Simulation summary

Crystal & Space group & System & Theory & Computed band gap [eV] & experiment \\
\hline
Mo₃S₅Se & P3m1 & - & HSE06+D3(BJ) & 1.08 & - \\
Cu₂ZnSrAs₂ & P3̄m1 & - & r2SCAN+SOC & 0.00 & - \\
Mo₂TaTi & F4̄3m & - & HISS+SOC & 0.00 & - \\
B1 AgCl & - & - & DFT-LDA & 0.64 & band gap = 3.2 eV (298 K) \\
VTaGe & I4/mmm & - & HSE12s & 0.00 & - \\
Pb₂AcNaSe₃S & Immm & - & r2SCAN meta-GGA & 1.14 & - \\
YNbS4 & C2/c & - & GW (G₀W₀@r2SCAN) & 1.11 & - \\
Pb2TeSe4S2 & C2 & - & HSE06 hybrid DFT & 0.00 & - \\
Al₂GaSb₃ & P3m1 & at 4 GPa & RS-DDH & 1.26 & - \\
Zn₃BeS₄ & P3m1 & - & GLLB-SC & 4.27 & - \\
Mg₂SeS & P4̄m2 & 3 + 3 superlattice & LAK & 3.87 & - \\
Sn₃AlLu₂O₆ & C2/m & on the lattice of Lu2ScSn3O6 & HSE06 hybrid DFT & 0.00 & - \\
PtYAs & P6₃mc & - & HSE06 hybrid DFT & 0.00 & - \\
NiCo₃AgNb & R3m & +1.5% biaxial strain in the (0001) plane, other dimensions held & MS0 & 0.00 & - \\
Au6In & C2/m & - & optB86b-vdW & 0.00 & - \\
Zr₂ScAg & Pmm2 & on the lattice of MgScZr2 & HSE06 hybrid DFT & 0.00 & - \\
Au₂KCs₃P₂ & Pm & - & r2SCAN meta-GGA & 0.99 & - \\
TlSeO₃F & P2₁/m & - & HSE06 hybrid DFT & 2.70 & - \\
CdMgSe₂ & Cm & at 1 GPa & r2SCAN meta-GGA & 2.10 & - \\
BeTe & F4̄3m & +2.25% shear strain between [110] and [001] & SCAN & 2.14 & unstrained BeTe (zincblende, F-43m): band gap = 2.7 eV \\
Zn₂MgSe₃ & I4̄m2 & -2% biaxial strain in the (001) plane & HSE06 hybrid DFT & 2.77 & - \\
YCu2Sn & I4/mmm & on the lattice of YRh2Sn & r2SCAN+SOC & 0.00 & - \\
Sn₂Pb₃S₅ & R3̄m & - & HSE06 hybrid DFT & 0.31 & - \\
WZr₂N₃ & P3̄m1 & - & WC & 0.00 & - \\